Crystal, System, Theory, Calculated widest gap near the Fermi level [eV], Calculated gap between filled and empty levels [eV], experiment
rutile-type SiO₂, "neutral V_{O} center, under +1.5% of biaxial strain in the (001) plane, 24-atom cell", vdW-DF-cx, 3.617, 3.617, "undoped SiO2 (P42/mnm): optical gap = 8.75 eV (single crystal, 290 K, optical absorption threshold)"